DFT-PBEsol predicts that Mg2NiO3 in Immm has a magnetization M of 0.00 μB per atom. PET-OMat-S (machine-learned potential) gives the W-Ni compound W<sub>3</sub>Ni<sub>4</sub> in I4/mmm a mean atomic volume of 13.1 Å³ per atom. r²SCAN+D3(BJ) gives C<sub>13</sub>H<sub>10</sub>N<sub>4</sub>Se<sub>5</sub> in C2 (remark: doubtful: the cells may differ in a second way, such as a distortion that only some of them made, so their differences needn't come from the stated change) a mean atomic volume of 12.5 Å³ per atom. DFT-r2SCAN gives the Au-Ag-Co-In compound AuAgCo<sub>6</sub>In<sub>4</sub> in P3m1 a density of states N(E) averaged over approximately E<sub>F</sub> ± 0.4 eV of 0.574 states/eV per atom, a spin polarisation near the Fermi level of -53.31 % and a maximum site-projected spin moment of 2.211 μ_B. r²SCAN+rVV10 predicts that C24H15F6O8NS8 in P-1 has a conduction-band effective mass of 3.56 m_0. PET-OMat-S (machine-learned potential) gives HfTaSiGe in P2<sub>1</sub>/m a Hill shear modulus of 54.38 GPa, an isotropic Young's modulus in the Voigt–Reuss–Hill (VRH) scheme of 145.2 GPa, a Poisson's ratio ν<sub>H</sub> in the Hill approximation of 0.335, a polycrystalline P-wave velocity of 4.410 km s⁻¹, a polycrystalline transverse sound velocity of 2.196 km s⁻¹ and a Debye temperature from elastic wave velocities of 285.6 K. DFT-HSE06 gives Hg<sub>4</sub>Sn<sub>2</sub>S<sub>3</sub>Te<sub>3</sub> in P3m1 a calculated band gap E<sub>g</sub> of 0.00 eV. DFT-HSE06 gives Ba<sub>2</sub>CoZnO<sub>2</sub>S<sub>2</sub> in P3m1 (ε<sub>biax</sub> = +3.6% in the (0001) plane) a maximum site-projected spin moment of 2.315 μ_B. MN12-SX predicts that Al<sub>2</sub>NAs in Pmma has a calculated lowest direct bandgap of 1.056 eV. HSE06+D3 predicts that Hf<sub>2</sub>PtSe<sub>3</sub>Te<sub>3</sub> in Cm (+1.6% uniaxial deformation along [100]) has a calculated band gap E<sub>g</sub> of 0.78 eV. DFT (LDA) predicts that the Ta-Ru-Co compound TaRuCo in P6<sub>3</sub>/mmc has a mean atomic volume of 13.2 Å³ per atom. DFT-PBEsol predicts that Pd2Ni3GeSi3 in Amm2 (remark: doubtful) has a density of states N(E) averaged over approximately E<sub>F</sub> ± 0.2 eV of 0.330 states/eV per atom. optB88-vdW gives Y2CuAgSe4 in C2/m (C2/m order with 100% unlike pairs) a calculated band gap E<sub>g</sub> of 1.27 eV. DFT-PBEsol gives Pt5Ag3 in Amm2 (+0.5% biaxial strain in the (001) plane) a mean atomic volume of 15.6 Å³ per atom. DFT (LDA) predicts that the tin zinc sulfide Sn<sub>3</sub>ZnS<sub>4</sub> in Pm-3m (remark: without LO-TO splitting) has a highest Γ-point phonon frequency of 156 1/cm. DFT-r2SCAN predicts that RbReO4 in I41/a (+3% biaxial strain in the (100) plane) has a static relative permittivity of 5.0. PET-OMat-S (machine-learned potential) predicts that the Os-Co-Ga compound OsCo<sub>5</sub>Ga<sub>6</sub> in Immm has a mean atomic volume of 12.4 Å³ per atom. LAK gives the Cr-Al compound CrAl<sub>2</sub> in Pnma (FM spin arrangement) a density of states N(E) averaged over approximately E<sub>F</sub> ± 0.4 eV of 0.483 states/eV per atom, a spin polarisation near the Fermi level of -6.09 % and a maximum site-projected spin moment of 2.288 μ_B. WC gives Ti2MoGe6 in C222 (on the lattice of V2MoGe6) a density of states N(E) averaged over approximately E<sub>F</sub> ± 0.2 eV of 0.312 states/eV per atom. SOGGA predicts that bismuth trisulfide in P2<sub>1</sub>/m has a Hill shear modulus of 11.81 GPa, an isotropic Young's modulus in the Voigt–Reuss–Hill (VRH) scheme of 30.30 GPa, a Poisson's ratio ν<sub>H</sub> in the Hill approximation of 0.282, a polycrystalline P-wave velocity of 2.511 km s⁻¹ and a polycrystalline transverse sound velocity of 1.383 km s⁻¹. In experiments on Bi2S3 (Pnma), the Young's modulus is 41.5 GPa, the longitudinal speed of sound is 2.864 km/s and the transverse speed of sound is 1.6 km/s. DFT-r2SCAN gives In<sub>8</sub>NAs<sub>7</sub> in R3 (strained +4.5% in shear between [1-100] and [0001]) a total energy per atom referenced to zero strain of 4.604 meV per atom and a τ<sub>shear</sub> of 1.342 GPa. DFT-r2SCAN predicts that ZrCoSi in Pnma (-1.2% biaxial strain in the (010) plane) has a longest Si–X distance (X = first-shell neighbor) of 2.756 Å and a strain along the (010) plane normal of 0.951 %. DFT-r2SCAN gives half-Heusler ErNiBi a density of states N(E) averaged over approximately E<sub>F</sub> ± 0.2 eV of 2.241 states/eV per atom, a mean carrier speed at the Fermi energy of 0.225 10⁵ m/s, a spin polarisation near the Fermi level of -98.29 %, a Hill shear modulus of 54.07 GPa, an isotropic Young's modulus in the Voigt–Reuss–Hill (VRH) scheme of 134.1 GPa and a stiffness matrix element C11 of 177.9 GPa. PET-OMat-S (machine-learned potential) gives YPdGeSi in Cmcm a mean atomic volume of 18.9 Å³ per atom. MACE-MPA-0 (machine-learned potential) gives Re5Fe3 in Cmmm an E<sub>f</sub> of 0.06 eV/atom. SCAN+rVV10 predicts that the copper mercury fluoride CuHgF<sub>5</sub> in C2/m has a magnetization M of 0.26 μB per atom. PET-MAD-S 1.6 (machine-learned potential) gives the scandium zirconium phosphide ScZrP<sub>2</sub> in R-3m (-1.2% uniaxial deformation along [0001]) a total energy per atom referenced to zero strain of 1.096 meV per atom and a uniaxial normal stress (compression negative) of -1.490 GPa. EAM (force field) gives Co6PtNi in C2/m (remark: without LO-TO splitting) a highest Γ-point phonon frequency of 302 1/cm. DFT-PBEsol predicts that antifluorite potassium hexabromoiridate has a mean atomic volume of 29.1 Å³ per atom. DFT-r2SCAN gives Cd<sub>2</sub>Hg<sub>4</sub>Se<sub>3</sub>S<sub>3</sub> in P1 (+2% biaxial (010) strain at constant perpendicular cell length) a ⟨d<sub>NN</sub>⟩ of 2.618 Å, a smallest first-neighbour distance of selenium of 2.678 Å and a longest Se–X distance (X = first-shell neighbor) of 2.725 Å. WC gives the cadmium gold antimonide CdAuSb in P6<sub>3</sub>mc (in the unit cell of MgAuSb) a density of states N(E) averaged over approximately E<sub>F</sub> ± 0.2 eV of 0.336 states/eV per atom. vdW-DF3-opt1 gives cinnabar (mercuric sulfide) a mean atomic volume of 23.6 Å³ per atom. As measured, it has a volume of 23.55 Å³/atom (diffraction).